Calculated properties

Zn2AsBr (space group P3m1, #156) by MACE-MPA-0 (machine-learned potential) (remark: without LO-TO splitting) -> highest zone-center phonon frequency 233 cm-1
Mn3Nd2Ge3Si2 (space group Ibam, #72) by PBE -> formation energy -0.44 eV/atom
Ga3AlP4 (space group P3m1), +1% uniaxial strain along [0001] by HSE06@PBE -> calculated band gap 2.13 eV
LaRh2InSb (space group I4mm) by PBE -> formation energy -0.59 eV/atom
Al2B2N3As (space group Pmm2, #25), pressure: 8 GPa by rev-vdW-DF2 (remark: doubtful: the gap is so narrow that the bands may be inverted) -> mean electron effective mass 0.13 m_e
NiCo2RuSi4 (space group R-3m, #166), under uniaxial strain of -3.6% in the [11-20] direction, other dimensions fixed by MACE-MPA-0 (machine-learned potential) -> energy relative to the unstrained cell 16.23 meV/atom, uniaxial stress, positive in tension -13.78 GPa
MgZnO2 (space group I41/amd), +1% uniaxial strain along [100], other dimensions held by rigid-ion Morse (force field) -> energy relative to the unstrained cell 0.843 meV/atom, uniaxial stress, positive in tension 2.835 GPa
Pb2Cs2Br3Cl3 (space group R-3m, #166) by rev-vdW-DF2 -> calculated smallest direct gap 1.864 eV; vs experiment: CsPbBr1.5Cl1.5 (alloy, Pnma): band gap = 2.6 eV (diffuse reflectance)
YLaC2I2 (space group Cm, #8), +3.6% isotropic strain within the (001) plane by PBE+D3(BJ) -> density of states within about 0.2 eV of the Fermi level 0.315 states/eV per atom, energy relative to the unstrained cell 14.67 meV/atom, mean in-plane stress, positive in tension 2.650 GPa
PtHf2S4Se2 (space group P-3m1, #164) by GW (G0W0 from PBE) -> calculated smallest direct gap 1.879 eV
cubic ZrBaO3, input structure in space group R3m by PBEsol -> static dielectric constant 74.6; vs experiment: static permittivity = 43 (cubic perovskite)
CoAsO3 (space group R3c), +3% biaxial strain in the (0001) plane, other dimensions held by PBEsol (remark: doubtful) -> shortest distance from O to its first shell of neighbours 1.921 Å
TiNb2HfO8 (space group Pm, #6) by r2SCAN -> shortest distance from Ti to its first shell of neighbours 1.950 Å, longest distance from Ti to its first shell of neighbours 2.025 Å
Cr2HfCN2 (space group P-3m1, #164), pressure: 2 GPa by PBEsol (remark: doubtful) -> volume 10.9 Å³/atom
NbNaS3 (space group R3c, #161) by PBEsol -> formation energy -0.92 eV/atom
Ni8GeSi7 (space group R3, #146) by vdW-DF-cx (remark: doubtful: it includes the strain energy of another functional's geometry) -> formation energy -0.40 eV/atom
Ga4AlP2As3 (space group R3m), -1.5% biaxial strain in the (0001) plane by PBEsol -> strain normal to the (0001) plane 0.716 %
Ti2SrEuO6 (space group I-42m, #121) by PBEsol -> largest spin moment on one atom 6.430 μB
YPaO4 (space group I41/amd), +4.5% biaxial strain in the (001) plane, other dimensions held by r2SCAN+D3(BJ) -> lowest optical phonon at the zone centre (negative if imaginary) 36.65 cm⁻¹, mean electronic relative permittivity 5.061, long-wavelength refractive index (mean over directions) 2.250, birefringence (extraordinary less ordinary index) 0.012
ZrTa5C6 (space group P-3m1) by PET-OMat-S (machine-learned potential) -> volume 11.5 Å³/atom
Mo2SeTe3 (space group P3m1, #156), -1.2% isotropic strain within the (0001) plane by HSE06@PBE -> calculated smallest direct gap 1.490 eV
TiZrBa2O6 (space group Pmm2, #25), [001], [100] shear strain component = +2.25% by rigid-ion Morse (force field) (remark: doubtful) -> energy relative to the unstrained cell 2.148 meV/atom, shear stress 2.208 GPa
RuLiN (space group P63mc, #186), (0001) biaxial strain, ε∥ = +2.4%, ε⊥ = 0 by PBE (remark: without LO-TO splitting) -> highest zone-center phonon frequency 574 cm-1
NiAs-type MoN (space group P63/mmc), +3% shear strain between [0001] and [11-20] by PBEsol -> mean distance to the nearest neighbour 2.130 Å, shortest distance from N to its first shell of neighbours 2.130 Å, longest distance from N to its first shell of neighbours 2.185 Å
HgO (space group F-43m) by PBE -> bulk modulus 81 GPa; vs experiment: HgO (Pnma): bulk modulus = 44 GPa (powder, high-pressure X-ray diffraction)
half-Heusler HfCoBi (space group F-43m) by HSE06 -> calculated smallest direct gap 1.980 eV
Bi2Se3, sheet by HSE06@PBE -> calculated smallest direct gap 1.759 eV
CdZn2Sn3S3Se3 (space group P31m, #157) by RPBE (remark: doubtful) -> hole mass (harmonic mean over directions) 0.424 m_e
GaAlO3 (space group R3c, #161), +1% isotropic strain within the (11-20) plane by MACE-MPA-0 (machine-learned potential) -> energy relative to the unstrained cell 2.287 meV/atom, mean in-plane stress, positive in tension 3.872 GPa
Ni3CoSi4 (space group Pm, #6), +1.5% isotropic strain within the (010) plane by PBEsol -> volume 11.7 Å³/atom
Al2GaP3 (space group P3m1, #156), at the lattice parameters of GaAl2As3 by PBEsol -> calculated band gap 1.39 eV
Zn2MgS2Te (space group Imm2, #44) by PBE -> transverse speed of sound in a polycrystal 2.378 km/s, elastic Debye temperature 274.1 K